Computed values

* La8AgAuAl2 (I4/mmm), +3% shear strain between [100] and [001]: r²SCAN (remark: without LO-TO splitting) highest zone-center phonon frequency 220 cm⁻¹
* Ga₅InP₄As₂ (P1, no. 1): PET-OMat-S (machine-learned potential) (remark: without LO-TO splitting) highest zone-center phonon frequency 357 cm⁻¹
* Ti₃Si (titanium silicide) (I4/mmm, no. 139), fixed Ti₃Ge cell: BEEF-vdW (remark: without LO-TO splitting) highest zone-center phonon frequency 308 cm⁻¹
* antiperovskite SnCa₃O: r²SCAN (remark: without LO-TO splitting) highest zone-center phonon frequency 297 cm⁻¹
* Cu₂Co₂PtNi intermetallic (P4/mmm, no. 123): r²SCAN (remark: without LO-TO splitting) highest zone-center phonon frequency 273 cm⁻¹
* In₇P₂As₃Sb₂ (R3m, no. 160): PET-OMAD-S+D3(BJ) (machine-learned potential) (remark: without LO-TO splitting) highest zone-center phonon frequency 320 cm⁻¹
* Li₂TlBiBr₆ (lithium thallium bismuth bromide) (R3̄, no. 148): PBEsol (remark: without LO-TO splitting) highest zone-center phonon frequency 248 cm⁻¹
* Ca₂CuSi (calcium copper silicide) (Fm3̄m, no. 225): PET-OMAD-S (machine-learned potential) (remark: without LO-TO splitting) highest zone-center phonon frequency 239 cm⁻¹
* ordered Ga₂Te₁.₅Se₁.₅ (P1, no. 1): PBEsol (remark: without LO-TO splitting) highest zone-center phonon frequency 267 cm⁻¹
* LaNbO₄ (lanthanum niobium oxide) (I4₁/a, no. 88): PBEsol (remark: without LO-TO splitting) highest zone-center phonon frequency 792 cm⁻¹ [experiment: LaNbO4 (monoclinic fergusonite, C2/c): highest zone-centre phonon = 803.4 cm⁻¹ (powder, 300 K, Raman spectroscopy)]
* Be₄PbSSe₄ (I4̄m2, no. 119), fixed CdBe₄SSe₄ cell: r²SCAN (remark: without LO-TO splitting) highest zone-center phonon frequency 601 cm⁻¹
* CoAgTe₄ (cobalt silver telluride) (P2/m, no. 10), at 0.5 GPa: LDA (remark: without LO-TO splitting) highest zone-center phonon frequency 245 cm⁻¹